compound & space group & system & experimental value & theory & remark & result \\
\hline
MgSnO3 & R3c & - & - & hybrid DFT (HSE06) & - & elastic modulus E at the HSE06 level 253 GPa; shear modulus G 100 GPa; bulk modulus 179 GPa; characteristic Debye temperature Θ 620.5 K \\
rhombohedral In2 O6 Sn1 Zn1 & R3, No. 146 & - & - & r2SCAN+rVV10 & - & incompressibility 183 GPa \\
orthorhombic Ag$_{2}$SeO$_{4}$ (silver(I) selenate) & Fddd, No. 70 & (001) slab & - & r2SCAN+rVV10 & - & surface energy 0.46 J/m² \\
Sr3(BO3)2 & R-3c & - & - & DFT (r2SCAN) & - & ρ$_{calc}$ 4.26 g/cm³; energy relative to competing phases -80 meV per atom; cohesive energy 6.26 eV/atom \\
hexagonal Mg1 Mn2 & P6$_{3}$/mmc, No. 194 & double counting: fixed, bands: pbesol, kelvin: 600 & - & PBEsol+DMFT at 600 K with a fixed double counting & - & minimum of the magnetic-ion character at the VBM and at the CBM (DMFT, 0 if gapless or if the gap is set by a wide band) 0.00 % \\
monoclinic Ca2 Mn3 O8 & C2/m, No. 12 & - & volume 11.53 Å³/atom (diffraction) & DFT (r2SCAN) & - & mean atomic volume 11.4 Å3/atom \\
triclinic Mg8 O16 V5 & P1, No. 1 & - & - & r2SCAN+U & the magnetic order is undecided & maximum local magnetic moment 1.50 μB; magnetic polarization J 0.00 T; energy by which FM order is favored over the best competing order -27 meV per magnetic atom \\
monoclinic HgC$_{4}$H$_{10}$S$_{2}$ & C2/c, No. 15 & - & volume 11.49 Å³/atom (294 K, diffraction) & r2SCAN+D4 & - & mean atomic volume 10.7 Å3/atom \\
tetragonal Mg30 Nb1 O32 V1 & P4/mmm, No. 123 & - & - & r2SCAN+DMFT at 600 K & - & minimum of the magnetic-ion character at the VBM and at the CBM (DMFT, 0 if gapless or if the gap is set by a wide band) 76 % \\
tetragonal Cl8 Sn1 Sr3 & I4/mmm, No. 139 & - & - & r2SCAN+rVV10 & - & mean atomic volume 27.7 Å3/atom \\
trigonal Ca1 Mg2 P2 & P$\bar{3}$m1, No. 164 & - & - & hybrid DFT (HSE06) & - & computed minimum direct band gap 3.20 eV \\
cubic Cd1 Gd2 Se4 & Fd$\bar{3}$m, No. 227 & - & - & r2SCAN+rVV10 & - & maximum local magnetic moment 6.98 μB; magnetic polarization J 0.00 T; energy by which FM order is favored over the best competing order -2 meV per magnetic atom \\
rhombohedral Ga2 Mg1 S2 Se2 & R$\bar{3}$m, No. 166 & - & - & hybrid DFT (HSE06) & - & computed energy gap 2.38 eV \\
orthorhombic Ga1 Hf2 Si1 & Amm2, No. 38 & - & - & DFT (r2SCAN) & - & incompressibility 146 GPa \\
rhombohedral Al1 Bi1 Cd1 Te1 & R3m, No. 160 & - & - & r2SCAN+rVV10 & - & formation energy per atom -0.25 eV/atom \\
tetragonal La1 Nb2 Os2 & I4/mmm, No. 139 & - & - & r2SCAN+rVV10 & - & formation energy per atom -0.23 eV/atom \\